DFT results

Calculations on In5AlP4As2 (space group Cm, No. 8) with PET-MAD-S 1.6 (machine-learned potential) yield a lowest Γ-point phonon frequency excluding acoustic modes (imaginary reported as negative) of 43.87 cm^-1. Calculations on 1T'-tantalum ditelluride (space group C2/m, No. 12) (uniaxial strain ε = +2% along [100]) with LDA yield a density of states N(E) averaged over approximately E_F ± 0.2 eV of 0.360 states/eV per atom. With SevenNet-0+D3(BJ) (machine-learned potential), we obtain for HfTi2Ni3Sn3 (space group Imm2, No. 44) (uniaxial strain ε = +1.6% along [001]) a strain energy of 2.049 meV per atom and a uniaxial stress σ (positive in tension) of 2.312 GPa. With rigid-ion Morse (force field), we obtain for orthorhombic tridymite (silicon dioxide) (space group C2221, No. 20) a mean atomic volume of 15.2 A^3/atom. Measurements on SiO2 (C2221) find a volume of 15.08 Å³/atom (diffraction).